First-principles data

1. ZrMnSi (#129): r²SCAN+rVV10 volume 16 Å³ per atom
2. AcMnSi (#129): r²SCAN with spin-orbit coupling, self-consistent self-consistent anisotropy constant K in r2SCAN 5.64 MJ/m³, self-consistent anisotropy energy per magnetic atom in r2SCAN 2.596 meV
3. LiV2Cl6 (#149): r²SCAN+U+rVV10 formation energy -1.6 eV per atom
4. MnReCl6 (#146): r2SCAN magnetisation μ0M in r2SCAN 0.12 T
5. Li2DyErSe4 (#166): HSE06 (remark: 4f levels left out) calculated least direct gap 3.16 eV
6. NaIn2AlF6 (#225): r2SCAN energy above competing phases 48 meV/atom
7. α-germanium monotelluride: r²SCAN+D4 net magnetic moment 0.0 μB per atom
8. Ti2MoSn (Fm-3m): r2SCAN net magnetic moment 0.0 μB per atom
9. Rb3Co2O5 (#8), double counting: fixed, kelvin: 600: PBEsol+DMFT at 600 K with a fixed double counting, paramagnetic paramagnet's gap by DMFT 0.0 eV, paramagnet's largest lasting local moment along one axis by DMFT 2.3 μB, largest instantaneous local moment along one axis by DMFT 2.59 μB
10. CeCu2In (Fm-3m): PBE volume 19 Å³ per atom [lab value: volume 19.57 Å³/atom (diffraction)]
11. Cs3ScF6 (tricesium hexafluoroscandate) (#167), metal: Li: r2SCAN reduction limit against Li 0.48 V, capacity for Li of the first step of reduction 48 mAh/g
12. orthorhombic Ca3AsN: diffusion Monte Carlo on cohesion (with LDA's fixed nodes, against r²SCAN+rVV10) correction by diffusion Monte Carlo to the cohesive energy -0.40 eV per atom
13. CsCuBr2 (Cmcm): HSE06 under pressure (with r²SCAN+rVV10's cells and pressures) least direct HSE06 gap's slope with the logarithm of the volume -2.66 eV
14. YMgFe2S4 (Ima2): r2SCAN density 4.13 g/cm³, energy above competing phases 182 meV/atom, cohesive energy 4.57 eV/atom
15. BaMo3O3N2 (#53): r2SCAN bulk modulus 230 GPa
16. KAg4VO4 (#216): HSE06 calculated band gap 3.4 eV